Computed values

Within r2SCAN meta-GGA, Sm₄Fe₃PdO₁₂ (P2₁/c) is found to have a formation energy from the elements of -2.6 eV/atom. Within r2SCAN+rVV10, Bi3O2S3 (I4/mmm) is found to have an average volume per atom of 21 Å3/atom. In the lab, Bi3O2S3 (I4/mmm) shows a volume of 20.31 Å³/atom (diffraction). SrCaY₂O₅ (Cmcm) was studied in r2SCAN meta-GGA, where its formation energy from the elements equals -3.5 eV/atom. Ag₂FeO₃ (C2/m) was studied in r2SCAN+U, where its mass density equals 6.78 g/cm³ and its signed distance to the hull of all other phases (positive above) equals 40 meV atom⁻¹. Within HSEsol, InI (Pm-3m) is found to have an average volume per atom of 35 Å3/atom. Measurements on InI (Cmcm) find a volume of 37.20 Å³/atom (diffraction). CsGa4As3S2 (P-4m2) was studied in r2SCAN+rVV10, where its theoretical band gap Eg equals 1.2 eV. La₂NiO₄ (I4/mmm) was studied in r2SCAN linear response, where its spin-wave bandwidth (linear response) equals 178 meV, its Weiss temperature from linear-response exchange parameters equals -543 K and its magnon velocity from linear response equals 74.3 km/s. In the lab, La2NiO4 (phase not stated) shows a Curie-Weiss temperature of -500 K (approximate, from high-temperature Curie-Weiss region above 200 K). LaSc₃S₆ (C2/m) was studied in r2SCAN meta-GGA, where its theoretical band gap Eg equals 1.8 eV. NiOsB (Pnma) was studied in r2SCAN meta-GGA, where its total magnetic moment per atom equals 0.0 Bohr magnetons per atom. Within PBE+U, Ba₂Co₂O₅ (C2/c) is found to have a mass density of 5.79 g/cm³. CsLi3Cd2Se4 (I-4m2) was studied in PBEsol, harmonic, where its lowest zone-centre optic phonon wavenumber calculated with PBEsol (negative when imaginary) equals 31 1/cm, its highest Γ-point phonon frequency without LO-TO splitting (PBEsol) equals 371 1/cm, its lowest cell-doubling zone-boundary phonon frequency from PBEsol (imaginary frequencies given as negative) equals 19 1/cm, its upper edge of the PBEsol phonon spectrum equals 375 1/cm, its mean vibrational frequency calculated with the PBEsol functional equals 161 1/cm and its edge ratio ν_high/ν_low of the lowest-frequency vibrational band gap calculated with PBEsol (1 if no gap opens) equals 1.08. Within r2SCAN meta-GGA, Be₂ReN₃ (P6₃/mmc) is found to have a mass density of 8.26 g/cm³, a signed distance to the hull of all other phases (positive above) of -178 meV atom⁻¹ and a cohesive energy per atom of 5.80 eV/atom. orthorhombic perovskite BiInO₃ (Pna2₁) was studied in HSE06 hybrid DFT, where its theoretical band gap Eg equals 4.2 eV. Within HSE06 hybrid DFT, LiSrP (P-6m2) is found to have a theoretical Eg^dir of 1.76 eV. NiAuF₄ (P2/m) was studied in r2SCAN+U, where its formation energy from the elements equals -1.5 eV/atom. Within r2SCAN meta-GGA, Fe3C (P6322) is found to have a total magnetic moment per atom of 1.7 Bohr magnetons per atom. Experimentally, Fe3C (cementite, Pnma) has a saturation moment per atom of 1.2 μB (291 K, average per Fe atom at 18 C).